compound  symmetry  system  theory  remark  result  experiment
diamond-cubic Ge  -  -  r2SCAN  -  volume 22.8 Å3/atom  volume = 22.63 Å³/atom (298 K, diffraction)
BaZn₂Pb₃S₆  #12  -  PBEsol  doubtful  mean electronic dielectric constant ε_∞ 11.73; mean long-wavelength refractive index 3.425  -
PbSnSSe  #10  -1.5% uniaxial strain along [100]  LDA  -  E_strained − E_unstrained 1.130 meV/atom; axial stress under uniaxial loading (tensile positive) -0.923 GPa  -
Sr₂Ag₃AuAl₆  #187  -  MS-PBEl  -  formation energy from the elements -0.39 eV/atom  -